BiSbSeTe<sub>2</sub> (Cm), +1.5% (001) biaxial strain
functional: r2SCAN+D3(BJ)
cell parameter a: 20.81 angstrom
lattice parameter b: 4.318 angstrom
length of lattice vector c: 7.299 angstrom
ρ<sub>calc</sub>: 6.799 g/cm³
average nearest-neighbour interatomic distance: 2.972 angstrom
d<sub>min</sub>(Te–first shell): 2.966 angstrom

cubic BaZrO3 (Pm-3m), at 12 GPa
functional: PET-OMat-S (machine-learned potential)
average volume per atom: 14 A^3/atom
measured: BaZrO3 (Pm-3m) at ambient pressure: volume = 14.73 Å³/atom (diffraction)

Ag<sub>3</sub>Cu<sub>3</sub>Sn<sub>2</sub> (Pm), -0.75% [010] uniaxial strain
functional: DFT-LDA
DOS within ~0.2 eV of E<sub>F</sub>: 0.268 states/eV per atom
strain energy: 0.376 meV per atom
uniaxial stress (+ tensile, − compressive): -0.662 GPa

ferroelectric LiTaO3 (R3c), -1.5% uniaxial strain along [11-20]
functional: DFT (PBE)
average transverse strain: 0.314 %

Au<sub>5</sub>Cu<sub>3</sub>Sn<sub>8</sub> (C2/m), +1.5% (001) biaxial strain
functional: DFT (PBE)
average volume per atom: 22 A^3/atom

Mg<sub>2</sub>AsCl (P3m1)
functional: MACE-MPA-0+D3(BJ) (machine-learned potential)
incompressibility: 51 GPa

Ti3TlC (Pm-3m)
functional: DFT (PBE)
DOS within ~0.2 eV of E<sub>F</sub>: 0.823 states/eV per atom

Cd<sub>2</sub>InN (Cmcm)
functional: DFT-LDA
remark: doubtful: it relaxed to a cell whose proportions differ from the given one's by over 8%
DOS within ~0.2 eV of E<sub>F</sub>: 0.276 states/eV per atom

CoCu (Pm-3m)
functional: AM05
magnetic moment per atom: 0.7 μB per atom

SnWO<sub>5</sub> (Pm)
functional: DFT (PBE)
remark: doubtful
harmonic mean of the directional hole effective masses: 2.049 m0

NaCdSb (Pnma), +1.2% (100) biaxial strain
functional: r2SCAN+D3(BJ)
average volume per atom: 27 A^3/atom

ErNi2Si2 (I4/mmm)
functional: DFT (PBEsol)
magnetic moment per atom: 0.5 μB per atom

B<sub>5</sub>P<sub>3</sub>As<sub>2</sub> (Imm2)
functional: DFT (PBEsol)
E<sub>form</sub>: -0.3 eV per atom

4H-SiC (P6<sub>3</sub>mc), P = 7.5 GPa
functional: DFT (PBEsol)
remark: doubtful: the pseudopotential, basis or grid may have caused an error
softest optical mode frequency at q = 0 (negative if unstable): 186.4 cm⁻¹

BaSr2Sn3O9 (P4/mmm)
functional: DFT (PBEsol)
remark: doubtful
harmonic mean of the directional hole effective masses: 1.456 m0

HfGe2Si3N8 (Pm), +1.6% biaxial strain in the (100) plane, other dimensions held
functional: r2SCAN meta-GGA
calculated minimum vertical band gap: 3.047 eV

ScFeCl6, sheet, -1% biaxial strain in its plane
functional: HSE06 hybrid DFT
magnetic moment per atom: 0.6 μB per atom

corundum-type In2O3 (R-3c), +4.5% shear strain between [1-100] and [0001]
functional: DFT-LDA
strain energy: 4.903 meV per atom
shear stress: 2.737 GPa

BaPd<sub>2</sub>PAs (P4mm)
functional: DFT (PBE)
softest optical mode frequency at q = 0 (negative if unstable): 83.33 cm⁻¹

Li<sub>6</sub>O<sub>2</sub>ClBr (P4/mmm)
functional: DFT (PBE)
arithmetic mean of the Voigt and Reuss shear moduli: 37.20 GPa
polycrystalline Young's modulus (Hill): 89.90 GPa
elastic stiffness constant C<sub>11</sub>: 88.99 GPa
elastic stiffness constant C<sub>12</sub>: 33.03 GPa
elastic stiffness constant C<sub>13</sub>: 32.34 GPa

RuCoNiGe6 (P3m1), on the lattice of RuCoNiSi6
functional: DFT (PBE)
DOS within ~0.2 eV of E<sub>F</sub>: 0.339 states/eV per atom

CaZrO<sub>3</sub> (P4mm)
functional: DFT (PBE)
average volume per atom: 15 A^3/atom
measured: CaZrO3 (Pm-3m): volume = 12.99 Å³/atom (diffraction)

ordered Ti<sub>0.5</sub>Zr<sub>0.5</sub>O<sub>2</sub> (Pc)
functional: r2SCAN meta-GGA
calculated minimum vertical band gap: 3.394 eV
measured: Ti0.5Zr0.5O2 (alloy, Pbcn): band gap = 3.65 eV (diffuse reflectance at room temperature)

Cu (Fm-3m)
functional: PBE+D3(BJ)
remark: doubtful
arithmetic mean of the Voigt and Reuss shear moduli: 64.15 GPa
polycrystalline Young's modulus (Hill): 170.5 GPa
elastic stiffness constant C<sub>11</sub>: 209.4 GPa
elastic stiffness constant C<sub>12</sub>: 144.8 GPa
elastic stiffness constant C<sub>44</sub>: 101.3 GPa
polycrystalline Poisson's ratio ν (Hill average): 0.329
measured: shear modulus = 44.1 GPa (291 K), Young's modulus = 130 GPa (fcc, 298 K), C11 = 168 GPa (single crystal, 300 K), C12 = 121 GPa (single crystal, 300 K), C44 = 75.3 GPa, Poisson's ratio = 0.35 (298 K)

GeSe2 (P-3m1)
functional: rev-vdW-DF2
remark: without LO-TO splitting
highest optical phonon frequency at Γ: 264 cm⁻¹

LiMgPO<sub>4</sub> (Pnma), using the LiMnPO<sub>4</sub> cell parameters
functional: HSEsol
calculated minimum vertical band gap: 7.002 eV

MgAgNiF<sub>6</sub> (P-31c)
functional: PBE+U
cell parameter a: 5.324 angstrom
length of lattice vector c: 9.033 angstrom

CsBiF<sub>6</sub> (R-3), (0001)-plane biaxial strain: +1%, cell clamped out of plane
functional: PBE+D3
calculated minimum vertical band gap: 2.902 eV

TiMnO4 (Cmmm)
functional: LAK
remark: doubtful: it includes the strain energy of another functional's geometry
E<sub>form</sub>: -2.7 eV per atom

In2AlSbAs2 (I-4m2), -3% biaxial strain in the (001) plane
functional: DFT (PBE)
remark: without LO-TO splitting
highest optical phonon frequency at Γ: 333 cm⁻¹

Bi<sub>2</sub>Mn<sub>2</sub>O<sub>7</sub> (C2/m)
functional: PBE+U
average volume per atom: 16 A^3/atom

Pb3SnO4 (Pm)
functional: rev-vdW-DF2
d<sub>min</sub>(O–first shell): 2.107 angstrom
longest O bond length in the first coordination shell: 2.479 angstrom